Task: estimate the DFT-PBEsol result for orthorhombic GeSi$_{2}$O$_{6}$ (space group C222, orthorhombic) (+3% strain along the [001] axis, no transverse cell relaxation).
Answer: energy relative to the unstrained cell 6.572 meV/atom and uniaxial stress, positive in tension 4.765 GPa

Task: estimate the DFT-PBEsol result for orthorhombic Y$_{2}$PF$_{3}$ (space group Cmmm, orthorhombic) (under an applied pressure of 2 GPa) (remark: doubtful: two programs disagree under PBEsol).
Answer: lowest optical phonon at the zone centre (negative if imaginary) -74.68 cm⁻¹

Task: estimate the DFT-PBEsol result for tetragonal ordered Ge$_{2.5}$Sn$_{0.5}$N$_{4}$ (space group I$\bar{4}$, tetragonal) (remark: doubtful).
Answer: hole mass (harmonic mean over directions) 1.545 m_e

Task: estimate the DFT-PBE result for hexagonal ordered W$_{0.25}$Mo$_{0.75}$N (space group P$\bar{6}$m2, hexagonal) (+1.5% biaxial strain parallel to (0001)).
Answer: lattice constant a 2.904 Å, lattice constant c 11.36 Å, density 10.56 g/cm³, mean distance to the nearest neighbour 2.170 Å, shortest distance from N to its first shell of neighbours 2.147 Å and longest distance from N to its first shell of neighbours 2.268 Å

Task: estimate the PET-OMat-S (machine-learned potential) result for orthorhombic SmLaRh$_{2}$Pt$_{2}$ (space group Imm2, orthorhombic).
Answer: energy of formation -0.90 eV/atom

Q: What does AM05 give for orthorhombic ordered Si$_{0.5}$Ge$_{0.5}$ (space group Pmma, orthorhombic) (-1% biaxial strain parallel to (010)) (remark: without LO-TO splitting)?
A: The top optical phonon is 491 cm-1.
In experiments on Si0.5Ge0.5 (diamond-type random alloy, Fd-3m), the highest zone-centre phonon is 490 cm⁻¹ (film, 300 K, Raman scattering).

Q: What does DFT-PBEsol give for tetragonal Co$_{2}$PtNi$_{9}$ (space group P4/mmm, tetragonal)?
A: The net moment is 0.77 μB/atom.

Task: estimate the DFT-PBE result for monoclinic scandium orthoaluminate (space group C2/m, monoclinic) (+0.8% biaxial strain parallel to (001)).
Answer: volume 11.6 Å³/atom
Measurements on unstrained ScAlO3 (Pnma) find a volume of 9.30 Å³/atom (diffraction).

Q: What does MACE-MPA-0 (machine-learned potential) give for tetragonal Sc$_{2}$PBr$_{3}$ (space group P4/mmm, tetragonal)?
A: The elastic constant C44 is 19.49 GPa, the Poisson's ratio (Hill average) is 0.247, the longitudinal speed of sound in a polycrystal is 4.925 km/s, the transverse speed of sound in a polycrystal is 2.856 km/s and the elastic Debye temperature is 320.2 K.

Q: What does revPBE give for hexagonal Ta$_{5}$As$_{6}$ (space group P6$_{3}$/mcm, hexagonal) (remark: doubtful: it includes the strain energy of another functional's geometry)?
A: The energy of formation is -0.13 eV/atom.

Q: What does PBE+U give for SrCo3Rh4O12 (space group Im-3)?
A: The energy of formation is -1.46 eV/atom.

Task: estimate the DFT-PBEsol result for orthorhombic HfZrTi$_{2}$Se$_{8}$ (space group Pmm2, orthorhombic) (+2% biaxial strain parallel to (001), zero out-of-plane strain).
Answer: energy relative to the unstrained cell 11.15 meV/atom and mean in-plane stress, positive in tension 3.678 GPa

Task: estimate the DFT-PBEsol result for trigonal RbAgI$_{2}$ (space group P$\bar{3}$m1, trigonal) (at the lattice parameters of RbAgBr$_{2}$).
Answer: mean electron mass 0.48 m_e

Task: estimate the DFT (r2SCAN) result for TaNbRu2Co2 (space group Imm2) (-1.5% uniaxial strain along [010]).
Answer: volume 13.8 Å³/atom

Task: estimate the r2SCAN+D3(BJ) result for trigonal ordered SnS$_{0.6}$Se$_{1.4}$ (space group P3m1, trigonal) (+1.5% biaxial strain parallel to (0001)).
Answer: volume 25.7 Å³/atom

Task: estimate the DFT-PBEsol result for AgCuO (space group P4322).
Answer: volume 15.0 Å³/atom

Task: estimate the DFT (r2SCAN) result for double perovskite Ba$_{2}$ScNbO$_{6}$.
Answer: calculated smallest direct gap 3.134 eV

Q: What does vdW-DF give for hexagonal manganese(II) telluride (space group P6$_{3}$/mmc, hexagonal)?
A: The mean Fermi velocity is 2.900 10⁵ m/s and the largest spin moment on one atom is 4.036 μB.
Experimentally, it has an ordered moment of 5 μB (NiAs type, for Mn).

Q: What does DFT-PBEsol give for PbGeC2 (space group P-4m2) (+2% uniaxial strain along [110])?
A: The lattice constant a is 3.474 Å, the lattice constant c is 4.946 Å, the density is 8.457 g/cm³, the mean distance to the nearest neighbour is 2.082 Å, the shortest distance from Pb to its first shell of neighbours is 2.249 Å and the longest distance from Pb to its first shell of neighbours is 2.249 Å.

Q: What does WC give for cubic copper (space group Fm$\bar{3}$m, cubic)?
A: The volume is 11.4 Å³/atom.
Experiment gives it a volume of 11.60 Å³/atom (diffraction).

Task: estimate the DFT-PBEsol result for tetragonal AlInMnNi (space group P4/mmm, tetragonal) (+3% biaxial strain parallel to (001), zero out-of-plane strain).
Answer: net moment 0.68 μB/atom

Q: What does DFT (r2SCAN) give for rhombohedral YScIn$_{2}$N$_{4}$ (space group R$\bar{3}$m, rhombohedral)?
A: The volume is 12.8 Å³/atom.

Q: What does DFT-PBE give for MoO2Se (space group P4/mmm) (remark: doubtful)?
A: The density of states within about 0.2 eV of the Fermi level is 0.181 states/eV per atom and the mean Fermi velocity is 4.694 10⁵ m/s.

Task: estimate the PBEsol+D3(BJ)+SOC result for orthorhombic gallium sesquisulfide (space group Imm2, orthorhombic) (under an applied pressure of 4 GPa).
Answer: calculated band gap 1.60 eV
Experimentally, Ga2S3 (monoclinic, Cc) at ambient pressure has a band gap of 3.05 eV (single crystal, 300 K, thermoreflectance).